Compound, Symmetry, System, Theory, Remark, Result, experiment
KLaSiS₄, "P2₁/m, No. 11", -1.5% uniaxial deformation along [100], DFT-r2SCAN, -, strain-induced change in total energy 0.849 meV per atom; stress along the uniaxial loading direction (positive for tension) -0.644 GPa, -
Sb2AlP3, P-6m2, -, DFT-PBEsol, -, ΔEf 0.15 eV per atom, -
FePt₃B₄, "Pm, No. 6", -, PET-OMat-S (machine-learned potential), -, lowest zone-centre optic mode frequency (negative when imaginary) 72.37 cm^-1, -
SnGe₃Si₂N₈, "Pm, No. 6", -, WC, -, calculated E_gap 2.18 eV, -
rock-salt tin arsenide, -, -, DFT-PBE, -, density of states N(E) averaged over approximately EF ± 0.2 eV 0.320 states/eV per atom; Fermi-surface average of vF 14.74 10⁵ m/s, -
Pd₂Ni₂GeSi₃, "Pm, No. 6", -, DFT-PBE, -, a-axis lattice constant 5.482 angstrom; length of lattice vector b 3.449 angstrom; lattice constant c 5.964 angstrom; theoretical density 7.174 g/cm^3; average nearest-neighbor distance 2.359 angstrom; cell angle beta (conventional cell) 90.44 deg, -
ordered InSe₀.₇₅S₀.₂₅, "P3m1, No. 156", -, PBE+D3(BJ), -, incompressibility 27 GPa, -
ordered GeS₀.₅Te₀.₅, "Cm, No. 8", -1.2% uniaxial deformation along [100], SevenNet-0 (machine-learned potential), doubtful: it relaxed to a cell whose proportions differ from the given one's by over 8%, strain-induced change in total energy 0.299 meV per atom; stress along the uniaxial loading direction (positive for tension) -0.184 GPa, -
Ag₂BC₂, "I4/mmm, No. 139", -, SevenNet-l3i5 (machine-learned potential), without LO-TO splitting, top zone-centre optical mode 1278 cm^-1, -
SrHg, Pm-3m, -, PBE+D3, -, density of states N(E) averaged over approximately EF ± 0.2 eV 0.625 states/eV per atom; Fermi-surface average of vF 6.353 10⁵ m/s; modulus of rigidity (Hill average) 17.53 GPa; modulus of elasticity (Hill average) 44.23 GPa; c11 49.71 GPa; c12 21.49 GPa, -
MoSTe, R3m, -, DFT (LDA), doubtful: it includes the strain energy of another functional's geometry, ΔEf -0.65 eV per atom, -
ordered Rb₀.₅Na₀.₅F, "R3̄m, No. 166", -, PBE+D4, -, calculated E_gap 5.57 eV, -
epsilon-dititanium nitride, -, +1.5% uniaxial deformation along [100], MACE-MPA-0 (machine-learned potential), without LO-TO splitting, top zone-centre optical mode 559 cm^-1, -
Cu₂NiSn, "F4̄3m, No. 216", under 10 GPa pressure, DFT-r2SCAN, -, density of states N(E) averaged over approximately EF ± 0.2 eV 0.345 states/eV per atom; Fermi-surface average of vF 9.260 10⁵ m/s, -
La2YLuO6, P3m1, -, DFT-PBEsol, -, a-axis lattice constant 3.755 angstrom; lattice constant c 11.76 angstrom; theoretical density 7.373 g/cm^3; average nearest-neighbor distance 2.281 angstrom, -
B1 barium selenide, -, -, DFT (LDA), -, atomic volume 34.6 Å³ per atom, volume = 35.94 Å³/atom (diffraction)
B-tantala, -, +4.5% shear deformation between [001] and [010], HSE06@PBE, -, calculated direct band gap 5.208 eV, "unstrained Ta2O5 (Amm2): band gap = 4.0 eV (powder, diffuse reflectance)"
CoAu₂F₈, "P2₁/c, No. 14", -, DFT-r2SCAN, -, magnetic moment per atom 0.00 μ_B/atom, -
PbSi₂, "C2/m, No. 12", -, revPBE, -, density of states N(E) averaged over approximately EF ± 0.2 eV 0.093 states/eV per atom, -
Ge₂ZrTiO₆, "I4mm, No. 107", -, DFT-r2SCAN, -, atomic volume 13.5 Å³ per atom, -
Ga₃Al₂P₄As, "Cm, No. 8", +3% uniaxial deformation along [001], DFT-PBEsol, -, reciprocal of the direction-averaged inverse hole effective mass 0.245 m₀; strain-induced change in total energy 8.268 meV per atom; stress along the uniaxial loading direction (positive for tension) 4.337 GPa, -
NiZn₅O₆, "P3m1, No. 156", (0001) in-plane biaxial strain of -1%, CHGNet 0.3.0 (machine-learned potential), -, atomic volume 12.3 Å³ per atom, -
Co2SbAsS2, P21, -, DFT-PBE, doubtful, electron effective mass 3.39 m₀, -
Mg₃FeNi₈O₁₆, "R3m, No. 160", -, DFT-r2SCAN, -, maximum atom-resolved spin moment 3.970 Bohr magnetons, -
AuGaSeTe, "R3m, No. 160", (0001) in-plane biaxial strain of +1%, AM05, -, density of states N(E) averaged over approximately EF ± 0.2 eV 0.174 states/eV per atom; Fermi-surface average of vF 3.325 10⁵ m/s; strain-induced change in total energy 1.944 meV per atom; mean in-plane stress σ∥ (positive = tensile) 1.133 GPa, -
ordered W₀.₅Mo₀.₅Pt, "Pm, No. 6", -, DFT-PBE, doubtful: it includes the strain energy of another functional's geometry, ΔEf -0.18 eV per atom, -
osmium diantimonide, "Pnnm, No. 58", "+2% uniaxial deformation along [100], cell otherwise fixed", DFT-r2SCAN, -, lowest zone-centre optic mode frequency (negative when imaginary) 96.93 cm^-1, -
ordered PbS₀.₈Se₀.₂, "I4/mmm, No. 139", under 6 GPa pressure, DFT-PBE, -, atomic volume 25.2 Å³ per atom, -
InGaS₃, "C2/m, No. 12", "+2% biaxial strain in (100), no Poisson relaxation", DFT-PBE, -, average nearest-neighbor distance 2.388 angstrom; minimum distance from Ga to its nearest neighbors 2.317 angstrom; longest Ga bond length in the first coordination shell 2.376 angstrom, -
K₂BaMgP₂O₈, "P3̄m1, No. 164", "-1.5% biaxial strain in (0001), no Poisson relaxation", DFT-r2SCAN, -, strain-induced change in total energy 5.377 meV per atom; mean in-plane stress σ∥ (positive = tensile) -3.987 GPa, -
PtPd₂Co₃Si₃, "Amm2, No. 38", -, WC, -, calculated E_gap 0.00 eV, -
EuRuAl₃, "P4/mmm, No. 123", -, PBE+U, -, magnetic moment per atom 0.47 μ_B/atom, -